Calculated properties

PBE0@PBE gives the (010) face of monoclinic InAl2GaAs3Sb (Cm, monoclinic) (t_film = 8.3 Å) a calculated minimum vertical band gap of 2.583 eV.

GGA-PBE predicts that B2 CoFe (Pm-3m) has a unit-cell edge length a of 2.846 Å. Experimentally, it has a = 2.857 Å (diffraction).

GGA-PBE predicts that a neutral arsenic vacancy defect (Vac_As) (site 2 of 2) in tetragonal ordered GaP0.25As0.75 (I-42m, tetragonal) (32-atom supercell) has a calculated largest gap near EF of 0.491 eV and a calculated E_gap (HOMO-LUMO) of 0.000 eV. Experimentally, GaP0.25As0.75 (alloy, F-43m) has a band gap of 1.72 eV (film, photoluminescence).

r²SCAN gives the (10-10) surface of breithauptite (NiSb) (P63/mmc) (13.6 Å film) a workfunction of 4.68 eV.

PET-OMAD-S (machine-learned potential) gives trigonal InBNSb (P3m1, trigonal) an elastic constant C44 of 23.05 GPa, an isotropic Poisson ratio (VRH) of 0.310, a longitudinal sound velocity vl (polycrystalline) of 4.875 km s⁻¹, a transverse acoustic velocity vT in polycrystalline form of 2.559 km s⁻¹ and a Debye characteristic temperature from elastic data of 331.1 K.

DFT-LDA gives a neutral indium interstitial (In_i) in trigonal In4Ga3AlN8 (P3m1, trigonal) (48-atom supercell) (remark: doubtful: the cell, or its vacuum, may be too small for this result) a total spin moment per cell of 0.084 Bohr magnetons and a largest atomic spin magnetic moment of 0.018 Bohr magnetons.

PET-OMat-S (machine-learned potential) gives an ultrathin sheet of GeC an in-plane ⟨Y2D⟩ of 143.3 N/m.

LAK predicts that a neutral indium vacancy defect (Vac_In) in CuPt-type In0.5Ga0.5P (28-atom cell, chemical potentials of the pure elements) (remark: doubtful: it includes the strain energy of another functional's geometry) has an E_f of 4.40 eV.

vdW-DF-C09 gives Zn substituting for Ga in Ga2S2Te (I41md) (1 in 12) (remark: doubtful) a total spin moment per cell of 0.000 Bohr magnetons and a largest atomic spin magnetic moment of 0.000 Bohr magnetons.

r²SCAN predicts that bismuth replacing germanium (Bi_Ge) in orthorhombic ordered Ge0.5Si0.5O2 (Cmmm, orthorhombic) (substituted fraction x = 1/4) (remark: doubtful) has a total spin moment per cell of 0.497 Bohr magnetons and a largest atomic spin magnetic moment of 0.107 Bohr magnetons.

GGA-PBEsol gives the (11-20) face of trigonal ordered Ge0.25Si0.75 (P3m1, trigonal) (5.8 Å slab, dangling bonds saturated with H) an ionisation energy of 5.13 eV.

r²SCAN predicts that HfTi2MoN2 (C2) has a volume per atom of 13.1 Å³ per atom.

GGA-PBEsol gives the (001) surface of CdSnO3 (C2/m) (7.2 Å film) an ionisation energy of 7.70 eV.

PBE+D3(BJ) gives Nb substituting for Ta in TaSnSe4 (P-3m1) (1 in 4) an electronic DOS in a window of about ±0.4 eV centered on the Fermi energy of 0.324 states/eV per atom.

PET-OMat-S+D3(BJ) (machine-learned potential) gives WSeTe (P-3m1) a volume per atom of 22.2 Å³ per atom.

PBE+D3 gives an ultrathin sheet of 1T-SnSe2 (4L) an ionisation energy of 5.97 eV.

r²SCAN predicts that SrAuSi3 (I4mm) has a unit-cell edge length a of 4.427 Å and a c of 9.910 Å. In the lab, it shows a = 4.409, c = 9.947 Å.

GGA-PBEsol gives the (11-20) face of trigonal SrZn2AsSb (P3m1, trigonal) (t_film = 4.3 Å) an ionisation energy of 4.26 eV.

GGA-PBE predicts that orthorhombic ordered Mg0.75Zn0.25O (Pmmm, orthorhombic) has a calculated largest gap near EF of 3.019 eV and a calculated E_gap (HOMO-LUMO) of 3.019 eV.

r²SCAN predicts that aluminum replacing silicon (Al_Si) in willemite-II Si3N4 (I-43d, cubic) (substituted fraction x = 1/12) has a total spin moment per cell of 0.999 Bohr magnetons and a largest atomic spin magnetic moment of 0.070 Bohr magnetons.

DFT-LDA predicts that the (010) face of orthorhombic InGaAlAs3 (Imm2, orthorhombic) (t_film = 6.2 Å) (remark: doubtful: it includes the strain energy of another functional's geometry) has an E_surf of 0.82 J/m2.

GGA-PBE gives tin replacing aluminum (Sn_Al) (next to 2 Al, 4 Cu and 4 Ru) in tetragonal RuCuAl3 (I4mm, tetragonal) (substituted fraction x = 1/15) (remark: doubtful) an electronic DOS in a window of about ±0.4 eV centered on the Fermi energy of 0.362 states/eV per atom.

GGA-PBEsol predicts that orthorhombic K2PdBrCl3 (Amm2, orthorhombic) has a maximum phonon frequency at Γ (simulation cell) of 334.3 cm^-1 and a K2PdBr4–K2PdCl4 mixing energy (P4/mmm endmembers as reference) of 0.967 meV per atom.

GGA-PBE gives a sheet of Sn4Se3S5 (remark: doubtful: the cell and its end members may not have kept one structure) a mixing energy relative to isostructural SnSe2 and SnS2 sheets of 5.685 meV per atom.